DFT results

## BeCdO2 (space group I-42d), +1% uniaxial strain along [100]
DD-PBE0 results
computed band gap: 3.22 eV

## ScFBrI (space group R3m)
DD-PBE0 results
computed band gap: 3.05 eV

## MgInAlTe4 (space group I-4)
r2SCAN+SOC results
computed band gap: 1.58 eV

## YRh2Sn (space group I4/mmm)
r2SCAN+rVV10 results
computed band gap: 0.00 eV

## B2 VRu, -2% biaxial strain in the (111) plane
HISS results
computed band gap: 0.00 eV
observed: unstrained VRu (CsCl type, Pm-3m): band gap = 0 eV (a metal, no gap)

## Ti3NbMoAl3 (space group P4mm)
optB86b-vdW results
computed band gap: 0.00 eV

## Ba3CaBe2N4 (space group Amm2)
r2SCAN results
computed band gap: 1.13 eV

## Sr2H2BrI (space group P4mm)
HSE06 results
computed band gap: 4.52 eV

## brookite titanium dioxide
r2SCAN+D3(BJ)-ATM results
computed band gap: 2.74 eV
observed: band gap = 3.0 eV (brookite)

## Ag2HgGeSe2Te2 (space group Fmm2), +3% uniaxial strain along [100]
r2SCAN results
remark: doubtful: the gap is so narrow that the bands may be crossed or inverted
computed band gap: 0.02 eV

## Ba2ZrSnO6 (space group P4/mmm)
vdW-DF3-opt2 results
computed band gap: 2.37 eV
observed: BaZr0.5Sn0.5O3 (alloy, Pm-3m): band gap = 4.2 eV (UV-vis diffuse reflectance at room temperature)

## W2Ru2CN (space group Imm2), on the lattice of Ti2Ru2CN
HSE06 results
computed band gap: 0.00 eV

## In3GaN4 (space group P-43m)
HSE06 results
computed band gap: 0.96 eV

## Hf2MnRh (space group P4/mmm)
LDA results
computed band gap: 0.00 eV

## Mg2Cd3S4Se (space group R3m), -1.5% biaxial strain in the (10-10) plane
HSE06 results
computed band gap: 2.11 eV

## LaRh2B2C (space group I4/mmm)
LDA results
computed band gap: 0.00 eV

## CaScRh2 (space group P4/mmm), on the lattice of CaYRh2
HSE03+SOC results
computed band gap: 0.00 eV

## Ga2Al2B2Sb5P (space group C2)
GW (G₀W₀@HSE06) results
computed band gap: 0.62 eV

## Mo3WO12 (space group P1), +3% biaxial strain in the (001) plane, other dimensions held
PBEsol results
computed band gap: 1.32 eV

## W2SiGe (space group Pmmm), on the lattice of Ti2SiGe
HSE06 results
computed band gap: 0.00 eV

## MgCN2 (magnesium cyanamide) (space group R-3m), +1% biaxial strain in the (11-20) plane
HSE12s results
computed band gap: 5.12 eV

## SnGeSi6 (space group Pmm2)
HSE06 results
computed band gap: 0.77 eV

## Ba2MgSe2Cl2 (space group I4/mmm), on the lattice of Ba2MgS2Cl2
DD-RSH-CAM results
computed band gap: 3.51 eV

## Pt2IrCu3 (space group P4/mmm)
vdW-DF2 results
computed band gap: 0.00 eV